We ran GGA-PBE on strontium bromoiodide (P4/nmm) (at a pressure of 1.5 GPa) and found that its unit cell dimension a is 5.408 Å, its lattice constant c is 7.605 Å, its density is 4.396 g/cc, its mean nearest-neighbour distance is 3.280 Å, its smallest first-neighbour distance of iodine is 3.391 Å and its longest center-to-vertex distance in the I coordination polyhedron is 3.824 Å.

When Hf2CuAl (P3m1) is calculated with GGA-PBEsol, the cell volume per atom is 18.1 Å³ per atom.

We ran GGA-PBEsol on Fe2CoNi (P4mm) (ε_[100] = +1.5%, uniaxial) and found that its cell volume per atom is 10.8 Å³ per atom.

We ran GGA-PBE on a 2D form of boron monophosphide and found that its in-plane ⟨Y2D⟩ is 135.8 N/m.

When a 2D form of MoSSe (isotropic in-plane strain of +1.5%) is calculated with PET-MAD-S 1.6 (machine-learned potential), the strain energy per atom is 5.945 meV/atom and the average in-plane stress (tensile positive) is 1.986 N/m.

We ran HSE on ZrSnS3Se (P3m1) (-3.6% biaxial strain in the (0001) plane) (remark: doubtful: the step to a band edge, which was taken from another method's bands, may not hold here) and found that its theoretical direct band gap is 1.799 eV.

When Ga3Al5N8 (Cm) (-0.5% biaxial strain in the (001) plane) is calculated with GGA-PBEsol, the longest center-to-vertex distance in the Al coordination polyhedron is 1.905 Å and the strain perpendicular to the (001) plane is 0.342 %.

We ran PET-OMat-S (machine-learned potential) on Pb3C2Ge (Imm2) and found that its GH is 32.70 GPa, its Young's modulus (Voigt–Reuss–Hill average) is 83.02 GPa, its Voigt-Reuss-Hill Poisson ratio ν_VRH is 0.269, its speed of sound (longitudinal, polycrystalline) is 3.483 km s⁻¹, its shear sound speed (polycrystalline) is 1.957 km s⁻¹ and its Debye temperature from elastic constants is 227.1 K.

When titania(B) (ε_[010] = -1%, uniaxial) is calculated with GFN1-xTB (tight binding), the strain energy per atom is 0.593 meV/atom and the uniaxial tensile stress (negative in compression) is -1.792 GPa.

We ran GGA-PBEsol on Mg4SeTe3 (Pmm2) and found that its density is 3.693 g/cc, its mean nearest-neighbour distance is 2.685 Å, its unit cell dimension a is 4.467 Å, its unit-cell parameter b is 8.956 Å, its lattice constant c is 6.284 Å and its average Mg-site bond length (4 nearest neighbors) is 2.736 Å.

We ran PET-OMAD-S (machine-learned potential) on ZrHfC2 (P4/mmm) and found that its bulk modulus B0 is 224 GPa.

We ran HSE06+D4 on kyanite (Al2SiO5) (P-1) and found that its theoretical direct band gap is 7.715 eV. Experiment gives Al2SiO5 (P-1) a band gap of 9.4 eV (kyanite, 300 K, normal-incidence specular reflectance).

When InGaSb2 (P3m1) (ε_[11-20] = -1%, uniaxial) is calculated with PET-OMat-S (machine-learned potential), the strain energy per atom is 0.639 meV/atom and the uniaxial tensile stress (negative in compression) is -0.587 GPa.

We ran r²SCAN on KNa2Co2O4 (Fdd2) and found that its net spin moment is 0.11 μB per atom.

We ran HSE06@PBE on Ge3N4 (P31c) and found that its theoretical direct band gap is 3.766 eV.

We ran MACE-MPA-0 (machine-learned potential) on cubic perovskite lead titanium oxide (at a pressure of 3 GPa) and found that its cell volume per atom is 12.4 Å³ per atom. When PbTiO3 (P4mm) at ambient pressure is measured, the volume is 12.63 Å³/atom (diffraction).